We ran AM05 on the diamond cubic silicon(001) surface (20.5 Å film, hydrogen-capped) and found that its conduction band minimum below the vacuum level is 3.95 eV. We ran GGA-PBEsol on the (010) surface of In3PAsSb [Imm2] (4.4 Å film) and found that its calculated VBM–CBM gap is 0.98 eV. When the Hf₂ZrWC₄(010) surface [C2/m] (6.4 Å film) is calculated with r²SCAN, the workfunction is 3.58 eV. When the Na₂CuF₄(010) surface [P2₁/c] (13.8 Å film) is calculated with revPBE (remark: doubtful: it includes the strain energy of another functional's geometry), the γ_surf is 0.30 J/m^2. In the lab, CuO (tenorite, C2/c) shows a work function of 5.3 eV. We ran GGA-PBEsol on the (101) surface of CuO [P42/mmc] (5.1 Å film) and found that its workfunction is 5.74 eV. We ran PET-OMat-S (machine-learned potential) on antimony-site sulfur in InGaAsSb [R3m] (1 in 7) and found that its substitution energy E_sub is -1.11 eV. As measured, bulk ZnTe (cubic, F-43m) has a band gap of 2.2 eV (298 K). When the zinc telluride(110) surface [F4̄3m] (8.7 Å film) is calculated with HSE06@PBE, the calculated VBM–CBM gap is 2.53 eV. We ran DFT-LDA on the (001) surface of MgCuO2 [I41/amd] (4.5 Å film) and found that its workfunction is 5.07 eV. We ran PET-OMat-S (machine-learned potential) on the TiNiGe₂(100) surface [Pmn2₁] (7.8 Å film) and found that its γ_surf is 1.09 J/m^2. When GeO2 (P3221) is measured, the band gap is 6.6 eV (hexagonal, quartz type). When alpha-quartz germanium dioxide is calculated with HSE, the calculated VBM–CBM gap is 5.10 eV. When sulfur-site arsenic (site 2 of 3) in Cd₆S₅Se [P3̄m1] (1 in 15) is calculated with r²SCAN+rVV10 (remark: doubtful), the N(E) within ~0.4 eV of E_F is 0.146 states/eV per atom. We ran GGA-PBEsol on tellurium-site iodine (6-fold site) in a sheet of InAlSTe₂ (25% I) (remark: doubtful) and found that its workfunction is 5.14 eV. Experiment gives Co (fcc, Fm-3m) a work function of 5 eV. We ran GGA-PBEsol on the cobalt(001) surface [Fm3̄m] (5.2 Å film) and found that its workfunction is 4.86 eV. When BaSrNiWO₆ [F4̄3m] is calculated with r²SCAN (remark: doubtful: the cell and its end members may not have kept one structure), the energy of mixing ΔE_mix (reference states: Ba₂NiWO₆ and Sr₂NiWO₆, both in space group Fm3̄m) is 7.061 meV atom⁻¹. When a 2D sheet of Sc₂Se₂Te [R3m] (1 layer) is calculated with DFT-LDA (remark: doubtful), the IP is 5.72 eV. We ran GGA-PBEsol on carbon-site sulfur in Ta₂W₃CN₄ [P6̄m2] (1 in 4) and found that its lattice parameter a is 2.915 Å, its lattice constant c is 14.42 Å, its avg. dopant–NN distance (6 neighbors) is 2.319 Å and its lattice volume change on a per-atom basis is 1.608 %. We ran PBE0 on a neutral K vacancy in KNbO3 [Amm2] (30-atom cell) (remark: doubtful) and found that its total spin moment m_s of the cell is 0.002 μB and its maximum site-projected spin moment is 0.001 μB. When SnSi₅GeC₅ [Pm] is calculated with r²SCAN, the N(E) within ~0.4 eV of E_F is 0.070 states/eV per atom and the energy of mixing ΔE_mix (reference states: SnSi₅Ge₆ and SnSi₅C₆, both in space group Pm) is 258.3 meV atom⁻¹. When Pb2SnGeCl8 [Pm] is calculated with GGA-PBE, the volumetric mass density is 4.058 g/cm³, the nearest-neighbor distance averaged over all atoms is 2.695 Å, the lattice parameter a is 7.957 Å, the b-axis lattice constant is 4.290 Å, the angle β between the conventional lattice vectors a and c is 90.00 ° and the mean Sn–neighbor distance (7 nearest neighbors) is 3.087 Å. We ran r²SCAN on the PtPdSi(100) surface [I4̄m2] (8.1 Å film) (remark: doubtful: it includes the strain energy of another functional's geometry) and found that its γ_surf is 1.39 J/m^2. When the (100) surface of In2SeS [Pmn21] (4.1 Å film) is calculated with BLYP+D3, the conduction band minimum below the vacuum level is 4.10 eV. When the (010) surface of ScCoSi [Pnma] (5.9 Å film) is calculated with DFT-LDA, the nearest-neighbor distance averaged over all atoms is 2.359 Å, the z_max − z_min of the slab's atomic positions is 4.083 Å and the shortest interatomic distance d_min is 2.222 Å. Measurements on Ag2SO4 (Fddd) find a volume of 13.40 Å³/atom (diffraction). We ran r²SCAN on orthorhombic silver sulfate [Fddd] and found that its average volume per atom is 13.6 Å³/atom. We ran PET-MAD-S 1.6 (machine-learned potential) on the Ag₃Br₂I(110) surface [I4/mmm] (8.7 Å film) and found that its γ_surf is 0.17 J/m^2. Experiment gives CdSe (phase not stated) an ionisation energy of 6.62 eV (single crystal, (110) face, 1x1 surface). We ran GGA-PBEsol on the sphalerite-type cadmium selenide(110) surface (8.6 Å film) and found that its IP is 5.70 eV. When Al4AsP3O16 [I-4] is calculated with DFT-LDA (remark: doubtful: it includes the strain energy of another functional's geometry), the energy of mixing ΔE_mix (reference states: AlAsO₄ and AlPO₄, both in space group I4̄) is 1.395 meV atom⁻¹. When the ordered W₀.₅Mo₀.₅Si₂(110) surface [P4/mmm] (4.5 Å film) is calculated with optB88-vdW, the N(E) within ~0.2 eV of E_F is 0.641 states/eV per atom. Experiment gives bulk TiO2 (rutile, P42/mnm) a smallest direct gap of 3.2 eV. We ran DFT-LDA on the (001) surface of rutile TiO2 [P42/mnm] (4.4 Å film) and found that its calculated direct gap E_g,dir is 1.486 eV. When a neutral gallium vacancy in zinc-blende gallium arsenide [F4̄3m] (32-atom cell, As-rich) is calculated with GGA-PBEsol, the formation enthalpy is 2.74 eV. We ran rev-vdW-DF2 on oxygen-site nitrogen in beta-H₂NiO₂ (under +0.75% of biaxial strain in the (0001) plane, 5.56% N) and found that its total spin moment m_s of the cell is 17 μB and its maximum site-projected spin moment is 1.584 μB. When a neutral Al vacancy (10-fold site) in La3Al11 [C2/m] (28-atom cell, Al-rich) is calculated with rev-vdW-DF2 (remark: doubtful: it includes the strain energy of another functional's geometry), the formation enthalpy is 0.91 eV. When tantalum-site bismuth in TaMoS₂Se₂ [P6̄m2] (1 in 4) is calculated with rev-vdW-DF2, the substitution energy E_sub is 4.63 eV.